Computed values

In experiments on unstrained Ag3 P1 S4 (Pmn21), the volume is 21.32 Å³/atom (diffraction).
Task: estimate the SOGGA11 result for Ag3 P1 S4 (space group P-43m) (biaxial ε∥ = +1%, (111) plane).
Answer: mean atomic volume 24.8 Å3/atom